Cs1 Lu6 S11 Sb1 (Pm) by hybrid DFT (HSE06) -> theoretical energy band gap 2.1 eV
Fe2 O7 Sr3 (Cmcm) by DFT (r2SCAN) (remark: the magnetic order is undecided) -> net magnetization 0.0 μB/atom
Gd2 Pd2 Tl1 (P4/mbm) by DFT (r2SCAN) -> net magnetization 0.0 μB/atom
isoferroplatinum (FePt3) by DFT-PBE -> ΔHf -0.2 eV atom⁻¹ [experimental value: formation enthalpy = -82.6 kJ/mol (give or take 0.024)]